Co5Fe6V in Cmmm, orthorhombic (shear strain of +2.25% between the [100] and [010] directions) was studied in revPBE (remark: doubtful), where its calculated band gap equals 0.00 eV.
A sheet of ZrTiS2Se2 (+0.5% uniaxial strain along a shortest lattice vector) was studied in GFN1-xTB (tight binding), where its energy relative to the unstrained cell equals 0.157 meV/atom and its uniaxial stress, positive in tension equals 0.233 N/m.
Within DFT-PBEsol, ZrHf4CN4 in R3m, rhombohedral (+1.2% uniaxial deformation along [1-100]) is found to have a calculated band gap of 0.00 eV.
Within revPBE, rock-salt AgCl in Fm-3m is found to have a volume of 23.3 Å³/atom. Experimentally, it has a volume of 21.33 Å³/atom (diffraction).
AlIn5N4P2 in Cm, monoclinic (+2.4% uniaxial deformation along [100]) was studied in DFT-PBE, where its longest distance from Al to its first shell of neighbours equals 2.043 Å and its mean transverse strain equals -0.684 %.
alpha-HgI2 in P42/nmc was studied in r2SCAN+D3(BJ), where its bulk modulus equals 14 GPa. Experiment gives HgI2 (P42/nmc) a bulk modulus of 14.83 GPa (tetragonal, 293 K, isothermal, Hill average from single-crystal constants, ultrasonic pulse).
Cu3PS4 in Pmc2_1, orthorhombic was studied in DFT-PBEsol, where its formation energy equals -0.20 eV/atom.
Within PET-OMAD-S (machine-learned potential), Al2CuAg in P2/m, monoclinic (+1.2% isotropic strain within the (001) plane) is found to have a lowest optical phonon at the zone centre (negative if imaginary) of 72.07 cm⁻¹.
Within DFT-PBEsol, K2CdZnP2 in P-6m2 (remark: doubtful: the gap is so narrow that the bands may be inverted) is found to have a hole mass (harmonic mean over directions) of 0.128 m_e.
Within DFT-PBEsol, Cs2BaSnBr2Cl4 in I4/mmm is found to have a hole mass (harmonic mean over directions) of 0.527 m_e.
Sn2CSi in P3m1, trigonal (-1.2% uniaxial deformation along [0001]) was studied in DFT-PBEsol, where its volume equals 21.2 Å³/atom.
8H-SiC (-1.5% isotropic strain within the (10-10) plane) was studied in EDIP (force field), where its volume equals 10.2 Å³/atom. Experimentally, unstrained SiC (8-layer polytype, P63mc) has a volume of 10.34 Å³/atom (diffraction).
Within DFT-PBEsol, zincblende PbSe is found to have a calculated smallest direct gap of 1.116 eV. Experimentally, PbSe (rocksalt, Fm-3m) has a smallest direct gap of 0.29 eV (300 K).
Within DFT-PBEsol, antifluorite Na2O (shear strain of +1.5% between the [001] and [110] directions) (remark: doubtful) is found to have a hole mass (harmonic mean over directions) of 1.421 m_e.
Within DFT-PBEsol, Co in Im-3m, cubic is found to have a density of 9.256 g/cm³, a mean distance to the nearest neighbour of 2.395 Å, a lattice constant a of 2.765 Å and a mean distance from the Co site to its 8 nearest neighbours of 2.395 Å. When it is measured, a = 2.82 Å (bcc). When Co (α, hcp, P63/mmc) is measured, the density is 8.9 g/cm³ (293 K).
Within PET-OMAD-S (machine-learned potential), W5TaCN5 in P3m1, trigonal is found to have a shear modulus (Hill average) of 29.64 GPa, a Young's modulus (Hill average) of 85.84 GPa, an elastic constant C11 of 366.3 GPa, an elastic constant C12 of 336.2 GPa, an elastic constant C13 of 182.4 GPa and an elastic constant C33 of 368.0 GPa.
Cr2Mo4CN5 in P3m1, trigonal (-3.6% isotropic strain within the (0001) plane) was studied in SevenNet-0 (machine-learned potential), where its energy relative to the unstrained cell equals 39.05 meV/atom and its mean in-plane stress, positive in tension equals -20.98 GPa.
Within DFT-PBE, TiGeSi in C2/c, monoclinic is found to have a density of states within about 0.2 eV of the Fermi level of 0.370 states/eV per atom.
Within PW91, a two-dimensional crystal of C (uniaxial strain of -1% in the sheet plane, transverse to the shortest primitive vector) (remark: doubtful: the k-mesh, or the interpolation on it, may be too coarse; without LO-TO splitting) is found to have a highest zone-center phonon of 1632 cm-1.
Within DFT-HSE06, tetragonal TiPbO3 is found to have a calculated band gap of 2.91 eV.
Ba2ZrSnO6 in P4/mmm (+3% uniaxial strain along [001]) was studied in DFT-r2SCAN, where its volume equals 14.7 Å³/atom.
Within LAK, Ca2HfRuO6 in C2/m is found to have a magnetic moment of 0.20 μB/atom.
Within DFT (LDA), Sb4SeTe5 in R-3m, rhombohedral is found to have a volume of 30.4 Å³/atom.
multilayer Ti3C2 MXene was studied in DFT-PBE (remark: doubtful), where its density of states within about 0.2 eV of the Fermi level equals 0.284 states/eV per atom.